crystal; symmetry; system; method; remark; result; experimental value
AgCuGe2Sr; I-4m2; aluminum replacing germanium (AlGe), 25% Al; PBEsol; -; density of electronic states g(E) within roughly 0.4 eV on either side of the Fermi level 0.342 states/eV per atom; -
LaNiSb; P63/mmc; Si substituting for Sb, 1 in 8; rev-vdW-DF2; -; density of electronic states g(E) within roughly 0.4 eV on either side of the Fermi level 0.660 states/eV per atom; -
Hf2Si; I4/mcm; Li substituting for Hf, 1 in 16; PBEsol; -; density of electronic states g(E) within roughly 0.4 eV on either side of the Fermi level 0.611 states/eV per atom; -
MgHg4SeTe4; Imm2; (100) surface, 4.6 Å film; PBEsol; -; VBM depth below vacuum 5.1 eV; -
As2In3P; P6_3mc; -; SCAN0; -; "calculated largest energy gap near the Fermi level 1.511 eV; calculated ε(lowest unoccupied) − ε(highest occupied) 1.511 eV"; As2In3P (alloy, F-43m): band gap = 0.7 eV (0 K, transmission edge and photoluminescence)
NiTi4Zn; P4/mmm; (110)-oriented surface, 6.3 Å film; r2SCAN+rVV10; doubtful: it includes the strain energy of another functional's geometry; surface energy 2.1 J/m^2; -
Hf6Sn2Zn; -; (10-10)-oriented film, about 13 Å thick (on the ordered crystal's own axes), with Pb for the outermost Sn; vdW-DF3-opt2; -; calculated band-gap energy 0.0 eV; -
AgCo8CuRu6; P1; -; PBEsol; -; "mass density 10.76 g/cm3; mean distance to the closest neighbouring atom 2.465 Å; lattice parameter a 4.930 Å; b 5.258 Å; c-axis lattice parameter 7.839 Å; average distance between Ag and its 12 nearest neighbours 2.648 Å"; -
MgAg2Cu; -; (110) film, about 11 Å thick, with Cd for the outermost Ag; BEEF-vdW; doubtful; workfunction 4.3 eV; -
Sn2SSeTe2; C2/m; neutral Se-on-Sn antisite (next to 2 S, 2 Se and 2 Te), 36-atom cell, from the pure elements; LDA; -; defect formation enthalpy ΔHf 1.2 eV; -
Se5Te; C2; (100)-oriented surface, 15.8 Å film; rev-vdW-DF2; -; electron affinity 5.3 eV; -
CrPt5; P4/mmm; (110) surface, 7.7 Å film; r2SCAN; -; "density of electronic states g(E) within roughly 0.2 eV on either side of the Fermi level 1.073 states/eV per atom; spin polarisation in the vicinity of the Fermi level 33.64 %; largest on-site spin moment 3.749 μB"; -
Te; Pm-3m; (001)-oriented surface, 9.7 Å film; HSE06; -; calculated band-gap energy 0.0 eV; bulk Te (trigonal): band gap = 0.33 eV (300 K, direct)
VPO5; -; sheet; HSE06; -; "calculated largest energy gap near the Fermi level 3.332 eV; calculated ε(lowest unoccupied) − ε(highest occupied) 3.332 eV"; -
Fe4Ni3Pd2Pt; P4mm; -; HSE06; doubtful: it includes the strain energy of another functional's geometry; formation energy -0.2 eV per atom; -
IO6RhSr; P312; -; HSE06; -; calculated direct gap Eg,dir 3.934 eV; -